DFT results

When Ba3SrIn2Ga2O10 [No. 1] is calculated with GGA-PBEsol, the V/N is 15 Å^3/atom. We ran BEEF-vdW on rhodium-site iridium (14-fold site) in Hf-Rh-Zn compound Hf4Rh3Zn [No. 139] (1 in 12) and found that its average DOS within approximately ±0.4 eV of the Fermi level is 0.706 states/eV per atom. When a (001) slab of lead fluoride (PbF3) [No. 225] (18.0 Å film) is calculated with r²SCAN, the surface energy is 0.2 J/m2. We ran GGA-PBEsol on Pt2AuTe3 [P-3m1] and found that its average DOS within approximately ±0.4 eV of the Fermi level is 0.398 states/eV per atom, its G_Hill is 24.29 GPa, its polycrystalline Young's modulus (Hill) is 66.19 GPa, its elastic stiffness coefficient c11 is 121.5 GPa, its elastic stiffness coefficient c12 is 57.92 GPa and its elastic stiffness coefficient c13 is 65.88 GPa. We ran GGA-PBEsol on a neutral vacant arsenic site in Mo2AsS2 [No. 2] (30-atom cell, from the pure elements) and found that its E_form is 2.0 eV. When a neutral vacant lithium site (site 2 of 2) in lithium copper arsenide (Li2CuAs) [No. 164] (32-atom cell) is calculated with GGA-PBEsol, the average DOS within approximately ±0.4 eV of the Fermi level is 0.099 states/eV per atom. In the lab, TaCo2Al (Fm-3m) shows an ordered moment of 0.75 μB (for Co). We ran HSE on TaCo2Al [Fm-3m] and found that its total spin moment per cell is 16 Bohr magnetons and its largest single-site spin moment (m_max) is 1.365 Bohr magnetons. When a neutral vacant germanium site (site 3 of 4) in Sn3Ge4C [No. 156] (32-atom cell, from the pure elements) is calculated with HSE (remark: doubtful: it includes the strain energy of another functional's geometry), the E_form is 1.7 eV. We ran r²SCAN on gallium-site tellurium in zinc-blende gallium monoarsenide (1 in 27) and found that its cell parameter a is 5.709 Å, its avg. dopant–NN distance (4 neighbors) is 2.767 Å and its change in cell volume per atom is 2.283 %. When a (110) slab of rhodium zinc silicide (Rh5Zn4Si) [No. 123] (4.2 Å film) is calculated with SevenNet-0 (machine-learned potential), the surface energy is 1.7 J/m2. We ran optB88-vdW on Bi substituting for Te in 1T-SiTe2 [P-3m1] (1 in 36) (remark: doubtful) and found that its average DOS within approximately ±0.4 eV of the Fermi level is 0.442 states/eV per atom. We ran GGA-PBEsol on the W-Rh compound WRh5 [No. 38] and found that its lowest optical phonon frequency at Γ (imaginary shown as negative) is 96.96 1/cm. We ran DFT-LDA on a thin (0001)-oriented layer of Eu-Hg compound EuHg3 (about 8 Å thick, with La for the outermost Eu) and found that its magnetic moment is 0.6 μB/atom. We ran GGA-PBEsol on the Co-Pt-Ni compound CoPt3Ni3 [No. 160] and found that its lowest optical phonon frequency at Γ (imaginary shown as negative) is 44.84 1/cm. When calcium gold silver nitride (Ca4AuAgN2) [No. 38] is calculated with GGA-PBEsol (remark: without LO-TO splitting), the top zone-centre optical mode is 458 1/cm. When Re substituting for Pd (site 1 of 2) in D022 NbPd3 [I4/mmm] (1 in 27) is calculated with r²SCAN, the average DOS within approximately ±0.4 eV of the Fermi level is 0.525 states/eV per atom. We ran TM on magnesium-site gold in magnesium vanadium oxide (Mg2VO4) [No. 227] (1 in 8) and found that its average DOS within approximately ±0.4 eV of the Fermi level is 0.274 states/eV per atom, its spin polarization near E_F is 97.64 %, its total spin moment per cell is 3 Bohr magnetons and its largest single-site spin moment (m_max) is 0.748 Bohr magnetons. When a (010) slab of yttrium scandium telluride (YScTe3) [No. 11] (6.3 Å film) is calculated with HSE, the calculated minimum direct band gap is 1.517 eV. When a (100) slab of Ag-Al compound Ag2Al [No. 15] (3.5 Å film) is calculated with r²SCAN, the average nearest-neighbour interatomic distance is 2.640 Å, the film thickness t from the outermost nuclear positions is 2.265 Å and the shortest interatomic distance d_min is 2.640 Å. When zinc-site iron (site 1 of 2) in trizinc divanadate [No. 64] (1 in 6) is calculated with r²SCAN, the total spin moment per cell is 4 Bohr magnetons and the largest single-site spin moment (m_max) is 3.476 Bohr magnetons. When arsenic-site phosphorus (next to 6 Rh and 3 Sc) in scandium rhodium arsenide (ScRhAs) [No. 157] (1 in 9) is calculated with GGA-PBEsol, the cell parameter a is 6.557 Å, the length of lattice vector c is 3.825 Å, the avg. dopant–NN distance (9 neighbors) is 2.516 Å and the change in cell volume per atom is -0.888 %. When a neutral selenium-on-tellurium antisite (next to 4 Cd) in Cd5HgSe4Te2 [No. 8] (36-atom cell, from the pure elements) is calculated with PET-OMAD-S (machine-learned potential), the E_form is -0.4 eV. We ran PET-OMat-S (machine-learned potential) on cesium nickel chloride (Cs2NiCl5) [No. 107] and found that its elastic stiffness coefficient c44 is 5.86 GPa, its Hill-averaged Poisson ratio is 0.288, its longitudinal acoustic velocity (polycrystalline average) is 2.301 km/s, its transverse sound velocity v_t of the polycrystalline aggregate is 1.256 km/s and its Debye characteristic temperature from elastic data is 127.8 K. When Rb6Na2Au4Bi3Sb [No. 8] is calculated with HSE, the mass density is 5.915 g cm⁻³, the average nearest-neighbour interatomic distance is 3.158 Å, the cell parameter a is 12.97 Å, the b lattice parameter is 13.50 Å, the length of lattice vector c is 8.023 Å and the β (conventional cell) is 123.1 deg.